{"compound": "orthorhombic barium trisulfide (BaS₃)", "space_group": "Aea2", "method": "DFT (LDA)", "volume [Å³/atom]": 26.1, "experiment": "BaS3 (P21212): volume = 24.16 Å³/atom (diffraction)"}
{"compound": "hexagonal PdSn", "space_group": "P6₃/mmc", "method": "DFT-PBEsol", "volume [Å³/atom]": 19.7, "experiment": "PdSn (Pnma): volume = 18.74 Å³/atom (diffraction)"}
{"compound": "monoclinic MgAs₃P", "space_group": "Pc", "method": "DFT-PBEsol", "volume [Å³/atom]": 22.1}
{"compound": "tetragonal CaScTiPt₂", "space_group": "I4̄m2", "method": "DFT-r2SCAN", "volume [Å³/atom]": 21.2}
{"compound": "BaSrPt2Sn6", "space_group": "Amm2", "method": "MS-PBEl", "volume [Å³/atom]": 26.6}
{"compound": "hexagonal Mg₆ZnIn₂", "space_group": "P6̄2m", "method": "PET-OMat-S (machine-learned potential)", "volume [Å³/atom]": 21.9}
{"compound": "rhombohedral ordered In₀.₅Ga₀.₅P", "space_group": "R3̄m", "method": "DFT-r2SCAN", "volume [Å³/atom]": 23.1}
{"compound": "cubic TiMnIrSn", "space_group": "F4̄3m", "method": "DFT-r2SCAN", "volume [Å³/atom]": 14.9}
{"compound": "trigonal CdSb₂", "space_group": "P3̄m1", "method": "OFR2", "volume [Å³/atom]": 27.3}
{"compound": "monoclinic Ti₈Si₂CN₃", "space_group": "Cm", "method": "DFT-PBEsol", "volume [Å³/atom]": 12.0}
{"compound": "orthorhombic Y₃Mn₄Sn₄", "space_group": "Immm", "method": "PET-OMat-S (machine-learned potential)", "volume [Å³/atom]": 22.0}
{"compound": "orthorhombic SrLaNSe", "space_group": "Pca2₁", "method": "DFT-r2SCAN", "volume [Å³/atom]": 26.7}
{"compound": "monoclinic LiSrMgSiN₃", "space_group": "C2/m", "method": "DFT-HSE06", "volume [Å³/atom]": 12.3}
{"compound": "orthorhombic Sr₃CaAu₈Al₄", "space_group": "Imm2", "method": "PET-OMat-S (machine-learned potential)", "volume [Å³/atom]": 23.8}
{"compound": "tetragonal In₂GeSTe₂", "space_group": "I4mm", "method": "DFT-PBEsol", "volume [Å³/atom]": 25.8}
{"compound": "Cr3N2", "space_group": "R-3c", "method": "DFT-PBEsol", "volume [Å³/atom]": 8.8}
{"compound": "rhombohedral Ir₄Sb₃AsS₄", "space_group": "R3", "method": "DFT-PBEsol", "volume [Å³/atom]": 17.7}
{"compound": "BaAgSi", "space_group": "Immm", "method": "DFT-PBEsol", "volume [Å³/atom]": 26.8}
{"compound": "tetragonal Ti₄WRu₃", "space_group": "P4/mmm", "method": "r2SCAN+rVV10", "volume [Å³/atom]": 14.7}
{"compound": "tetragonal PdAuSb₄", "space_group": "P4/mmm", "method": "rMS-RPBEl", "volume [Å³/atom]": 24.8}
{"compound": "orthorhombic Y₂CrFe₃Co₂C₂", "space_group": "Fmmm", "method": "DFT-r2SCAN", "remark": "doubtful: the cell isn't fully relaxed", "volume [Å³/atom]": 12.8}
{"compound": "triclinic Mn₃Fe₆Co₂Ni₄", "space_group": "P1̄", "method": "DFT-r2SCAN", "remark": "doubtful", "volume [Å³/atom]": 11.9}
{"compound": "hexagonal HfPtGe", "space_group": "P6̄2m", "method": "DFT-r2SCAN", "volume [Å³/atom]": 16.9}
{"compound": "Zr2NiIr3", "space_group": "R-3m", "method": "DFT-PBEsol", "volume [Å³/atom]": 15.7}